First-principles data

1. Bi2O2(TeO3) (#39): r2SCAN+rVV10 static k value 31; vs observed: static permittivity = 62 (single crystal, along a, 295 K, AC dielectric measurement)
2. PbSiTeO6 (#149): r2SCAN atomic volume 13 Å3/atom
3. K2Ag2SnSe4 (#21): r2SCAN+rVV10 atomic volume 29 Å3/atom; vs observed: K2Ag2SnSe4 (P2/c): volume = 27.74 Å³/atom (diffraction)
4. AsTeI (#156): r2SCAN+rVV10 hole effective mass in the heaviest direction 0.95 mₑ, energy separation to the next band at the valence band maximum 0.73 eV, closest approach in energy of the next band to the lowest conduction band in the vicinity of the CBM 0.31 eV, minimum energy spacing between the highest and second-highest valence bands near the band edge 0.60 eV, mean effective mass m* of the heavier charge carrier 0.59 mₑ
5. UScC2 (#166): r2SCAN net magnetic moment μ 0.0 μB/atom
6. Li2SO4·H2O (#1): r2SCAN crystal density 2.09 g/cm³, crystal binding energy relative to isolated atoms 4.23 eV atom⁻¹; vs observed: Li2SO4(H2O) (monoclinic, P21): density = 2.06 g/cm³
7. Mg7H12F2 (#12): HSE06 heat of formation -0.7 eV atom⁻¹
8. TiO(OH)2 (Amm2): r2SCAN+rVV10 calculated direct gap E_g^dir 3.15 eV